How well do first-principles methods describe Dion–Jacobson layered perovskite RbCa2Ta3O10?

Volume. Calculations give 14.83 Å³/atom with GGA-PBE, 14.45 Å³/atom with HSE, 14.21 Å³/atom with r2SCAN+rVV10 and 14.38 Å³/atom with r²SCAN. Measurements give 13.99 Å³/atom (diffraction).